Simulation summary

In experiments on Ga2Ni4La3 (C2/m), the volume is 19.89 Å³/atom (diffraction). DFT-PBEsol predicts that Ga2Ni4La3 [C2/m] has an atomic volume of 18.9 A^3/atom.
AM05 predicts that Na15Rb2CsAs6 [P31m] has an atomic volume of 29.6 A^3/atom.